DFT results

Compound	Space group	Case	Functional	Remark	Result	experiment
L12 PaIr$_{3}$	-	-	optB86b-vdW	without LO-TO splitting	top zone-centre optical mode 171 cm-1	-
Mn-Pd compound MnPd	R$\bar{3}$m	-	PW91	not the ground state	cell volume per atom 15.3 Å^3/atom	MnPd (P4/mmm): volume = 14.84 Å³/atom (diffraction)
disilver selenide (Ag$_{2}$Se)	I4/mmm	(001) in-plane biaxial strain of +1%, no out-of-plane cell relaxation	LDA (VWN)	-	theoretical E$_{g}$ 0.00 eV	unstrained Ag2Se (orthorhombic, P212121): band gap = 0.15 eV
lithium gallium disulfide (LiGaS$_{2}$)	P3m1	-	GW (G0W0@PBE)	-	theoretical E$_{g}$^dir 2.230 eV	LiGaS2 (orthorhombic Pna21): band gap = 4.15 eV (single crystal, optical absorption)
KO$_{3}$Br	R3m	(0001) in-plane biaxial strain of -2%	DFT (PBE)	-	hole effective mass m$_{h}$* harmonically averaged over directions 1.621 m_0; energy relative to the unstrained structure 2.237 meV atom⁻¹; mean biaxial stress (tension positive) -0.840 GPa	-
In$_{6}$Se$_{5}$S	-	isolated sheet, +2% uniaxial strain along the shortest lattice vector, other dimensions fixed	DFT (r2SCAN)	doubtful	hole effective mass m$_{h}$* harmonically averaged over directions 7.198 m_0	-
ordered Mg$_{0.4}$Zn$_{0.6}$S$_{0.8}$Se$_{0.2}$	R3m	ε_[11$\bar{2}$0] = +1.5%, uniaxial	DFT (PBEsol)	-	hole effective mass m$_{h}$* harmonically averaged over directions 0.613 m_0	-
CdHgZn2S4	P3m1	P3m1 order with 30% unlike pairs	DFT (PBEsol)	-	formation energy per atom -0.58 eV atom⁻¹	-
Mg$_{3}$SSe$_{2}$	P3m1	-	DFT-LDA	doubtful: the cell isn't fully relaxed	average electron effective mass 0.19 m_0	-
HfWO$_{5}$ (hafnium tungsten oxide)	Pmn2$_{1}$	uniaxial strain ∥ [100]: -1.5%, transverse dimensions constant	RPBE	-	energy relative to the unstrained structure 3.120 meV atom⁻¹; stress along the uniaxial loading direction (positive for tension) -4.628 GPa	-
Fe$_{2}$OSe	I$\bar{4}$m2	-	DFT-LDA	not the ground state	formation energy per atom -0.47 eV atom⁻¹	-
B$_{4}$NP$_{3}$	Pmm2	-	GFN1-xTB (tight binding)	-	cell volume per atom 10.3 Å^3/atom	-
CuAlCr$_{4}$S$_{8}$ (copper aluminum chromium sulfide)	F$\bar{4}$3m	-	DFT (PBE)	-	lowest optical-branch frequency at the BZ center (negative for an imaginary mode) 120.1 cm-1	-
wurtzite mercury(II) telluride	-	(11$\bar{2}$0) in-plane biaxial strain of +2.4%, no out-of-plane cell relaxation	BLYP	-	lowest optical-branch frequency at the BZ center (negative for an imaginary mode) 23.22 cm-1	-
In$_{4}$AlN$_{3}$P$_{2}$	R3m	-	PW91	-	average DOS within approximately ±0.2 eV of the Fermi level 0.074 states/eV per atom	-
antiperovskite Fe$_{3}$GaC	-	-	DFT (PBE)	without LO-TO splitting	top zone-centre optical mode 637 cm-1	-
C15 CaPd2	Fd-3m	at 1.5 GPa	DFT (r2SCAN)	-	average DOS within approximately ±0.2 eV of the Fermi level 0.504 states/eV per atom	-
ordered ZnS$_{0.5}$Se$_{0.5}$	R3m	-	PBEsol+D3(BJ)	-	cell volume per atom 20.1 Å^3/atom	-
InGaS2	P4/mmm	-	SCAN	-	formation energy per atom -0.44 eV atom⁻¹	-
SrBiFeMnO$_{6}$	R3	-	TPSS	-	largest single-site spin moment (m$_{max}$) 3.852 μB	-
Y$_{3}$AlO$_{6}$ (yttrium aluminum oxide)	R3	-	DFT (PBEsol)	-	lattice parameter a 5.522 Å; unit-cell parameter c 14.18 Å; mass density 5.184 g/cc; mean NN distance 2.032 Å; minimum first-shell coordination distance d$_{min}$ of Y 2.165 Å; distance from yttrium to the furthest atom in its first coordination sphere 2.376 Å	-
cubic perovskite CsHgF$_{3}$	Pm$\bar{3}$m	(001) in-plane biaxial strain of +2%	GW (G0W0@PBE)	-	theoretical E$_{g}$ 2.13 eV	-
NiCuAl2	P-6m2	-	DFT (PBE)	-	formation energy per atom -0.31 eV atom⁻¹	-
ordered Mg$_{2}$Sn$_{0.5}$Si$_{0.5}$O$_{4}$	F$\bar{4}$3m	-	DFT (r2SCAN)	-	Poisson's ratio (Voigt–Reuss–Hill average) 0.277; isotropic aggregate V$_{P}$ 8.143 km/s; aggregate shear-wave velocity V$_{S}$ 4.521 km/s; elastic-constant Debye temperature T$_{D}$ 687.3 K	-